Tl₃AsS₄ fangite, geometry: r2SCAN-rVV10 | evGW0 | computed minimum vertical gap between the valence and conduction bands 2.77 eV [measured: band gap 1.8 eV]
Fe2MnSi in Fm-3m | LAK | spin moment at the Fe site 3.03 μB | spin moment at the Mn site 3.47 μB [measured: ordered moment 2.3 μB (L2_1 full Heusler, for Mn, neutron diffraction)]
inverse spinel MgIn₂S₄ in Imma, orthorhombic | r2SCANh | volume per atom 22 Å^3/atom [measured: MgIn2S4 (Fd-3m): volume 21.80 Å³/atom (diffraction)]
cubic BeTe in F4̄3m, cubic | OFR2 | volume per atom 22 Å^3/atom
C15 NbCr₂ | SCAN | spin moment at the Nb site 0.00 μB | spin moment at the Cr site 0.00 μB
SnGeS3 in P21/c, on the r2SCAN+rVV10 structure | r2SCANh | computed minimum vertical gap between the valence and conduction bands 2.39 eV [measured: band gap 2.23 eV]
orthorhombic BaGd₂ZnO₅ in Pnma, orthorhombic | B3LYP | ΔE_f -3.1 eV/atom
orthorhombic Ir₂S₃ in Pbcn, orthorhombic | rVV10 | volume per atom 17 Å^3/atom
ErPO4 in I41/amd | BLYP (remark: 4f levels left out) | computed minimum vertical gap between the valence and conduction bands 5.84 eV
orthorhombic Sr₂Nb₂O₇ in Cmc2₁, orthorhombic | HSEsol | computed VBM–CBM gap 4.1 eV [measured: band gap 4.1 eV ((110) layered perovskite)]
tetragonal Co₂B in I4/mcm, tetragonal | RPBE | net spin moment 0.8 μB per atom [measured: saturation moment per atom 0.507 μB (Al2Cu type, bulk magnetic measurements)]
perovskite NaMnF₃ | DFT-PBEsol | unit cell dimension a 5.733 Å | lattice parameter b 7.950 Å | lattice parameter c 5.507 Å [measured: a = 5.747, b = 8.004, c = 5.548 Å (diffraction, on the paper's own axes)]
MgCr2O4 in Cmcm | rev-vdW-DF2 (remark: in its own antiferromagnetic order) | net spin moment 0.0 μB per atom
η-TiNi3 in P63/mmc | DFT-PBEsol | modulus of elasticity in shear (isotropic) 110 GPa | E_iso 283 GPa | aggregate Poisson's ratio 0.283 | single-crystal elastic constant C11 377 GPa | single-crystal elastic constant C12 149 GPa | single-crystal elastic constant C13 125 GPa
pyrite-type RuS2 in Pa-3 | PBE0 | unit cell dimension a 5.601 Å [measured: a = 5.6 Å (pyrite, 298 K, X-ray diffraction)]
KCN in Pmmn | AM05 | modulus of elasticity in shear (isotropic) 5.15 GPa | E_iso 13.8 GPa | aggregate Poisson's ratio 0.337
NbS2Cl2 in C2/m | SCAN | volume per atom 22 Å^3/atom [measured: volume 21.75 Å³/atom (diffraction)]
cubic BaZrO3 in Pm-3m, on the r2SCAN structure | RPA (remark: from hcp Zr) | ΔE_f -3.6 eV/atom [measured: formation enthalpy -1769 kJ/mol (cubic, 298 K)]
rhombohedral NaInSe₂ in R3̄m, rhombohedral | r2SCAN0 | computed VBM–CBM gap 2.8 eV
Hf₂InC MAX phase in P6₃/mmc, hexagonal | rVV10 | volume per atom 18 Å^3/atom
double perovskite La₂MgTiO₆, structure relaxed at the r²SCAN level | HISS | computed minimum vertical gap between the valence and conduction bands 5.73 eV
vacancy-ordered double perovskite Cs2TeBr6 in Fm-3m, on the r2SCAN+rVV10 structure | HSE06 with spin-orbit coupling | computed VBM–CBM gap 2.4 eV [measured: optical gap 2.68 eV (powder, UV-visible absorption)]
Th7Rh3 in P63mc | AM05 | unit cell dimension a 9.881 Å | lattice parameter c 6.197 Å [measured: a = 10.031, c = 6.287 Å (D102)]
tetragonal LiLuF₄ | PBE+D3 | single-crystal elastic constant C33 165 GPa | single-crystal elastic constant C44 39.1 GPa | single-crystal elastic constant C66 23.3 GPa
β-NaBH₄ in P4₂/nmc, tetragonal | optB88-vdW | volume per atom 9 Å^3/atom
hexagonal Nd₃Ni₁₃B₂ in P6/mmm, hexagonal | revPBE+D3 | unit cell dimension a 4.957 Å | lattice parameter c 10.802 Å [measured: a = 5.023 Å (298 K)]
cubic Tl₃TaS₄ in I4̄3m, cubic | HSE06, corrected for spin-orbit coupling | ΔE_f -0.7 eV/atom
B1 LiCl | PBEsol, at 300 K with vibrations, on the crystal relaxed again in that | volume per atom 17 Å^3/atom [measured: volume 17.00 Å³/atom (diffraction)]
beryl (Be₃Al₂Si₆O₁₈) | revPBE | bulk modulus 163 GPa [measured: bulk modulus 181 GPa (beryl, 298 K, adiabatic, Voigt-Reuss-Hill average)]
rhombohedral Bi₂Te₃ | revPBE (remark: it relaxed far from the starting structure) | static dielectric constant κ 48 [measured: static permittivity 75 (along c)]
chalcopyrite ZnGeAs₂ | OFR2 | speed of sound for longitudinal waves 4.80 km/s | shear wave velocity 2.80 km/s | Debye characteristic temperature 327 K [measured: transverse speed of sound 2.73 km/s, Debye temperature 263 K (from elastic constants)]
Sm2Mn3Sb4S12 in C2/m | r2SCAN0 (remark: in its own antiferromagnetic order; 4f moments left out) | net spin moment 0.0 μB per atom